First-principles data

Within HSE06, MgPt4Ni2Pd2 (Imm2) is found to have a density of electronic states g(E) within roughly 0.2 eV on either side of the Fermi level of 0.393 states/eV per atom, a spin polarization near EF of -17.32 % and a largest local magnetic moment (spin contribution) of 1.448 μB.
Ni2Au2In5Bi (P3m1) was studied in SevenNet-l3i5 (machine-learned potential) (remark: doubtful: it relaxed to a cell whose proportions differ from the given one's by over 8%; without LO-TO splitting), where its highest phonon wavenumber at q = 0 (without LO–TO splitting) equals 169 1/cm.
Within GW (G₀W₀@PBE), C7H3F2N (P21/m) (P = 3 GPa) is found to have a computed Eg of 5.4 eV.
Within PBEsol, MgSc5Mn3Ni3 (Imm2) is found to have a unit-cell edge length a of 4.511 Å, a b-axis length of 13.52 Å, a lattice constant c of 6.145 Å, a density ρ of 5.230 g cm⁻³ and an avg. NN distance rNN of 2.683 Å.
Within optPBE-vdW, Cr4Mo (R-3m) (in the unit cell of V4Mo) is found to have a density of electronic states g(E) within roughly 0.2 eV on either side of the Fermi level of 0.855 states/eV per atom.
CoCu3Al (I4mm) was studied in AM05, where its total magnetic moment per atom equals 0.3 μB/atom.
ZrPt2Se6 (C2/m) (under biaxial strain of -2.4% in the (001) plane) was studied in PET-MAD-S 1.6+D3(BJ) (machine-learned potential), where its E_strained − E_unstrained equals 6.603 meV/atom and its average in-plane stress (σxx + σyy)/2 (tensile > 0) equals -1.983 GPa.
Within rSCAN, Ni2In (Fd-3m) (remark: doubtful: it includes the strain energy of another functional's geometry) is found to have a formation enthalpy of 0.0 eV per atom.
Au2CdSiS3Te (Cm) was studied in PBEsol, where its formation enthalpy equals -0.2 eV per atom.
Y2Ag6Al (C2/m) was studied in SG4, where its formation enthalpy equals -0.2 eV per atom.
SrO (strontia) (P63/mmc) was studied in N12, where its mean atomic volume equals 20 Å^3/atom. In experiments on SrO (Fm-3m), the volume is 17.19 Å³/atom (298 K, diffraction).
Ca3YNP2 (Immm) was studied in PBEsol, where its bulk modulus equals 73 GPa.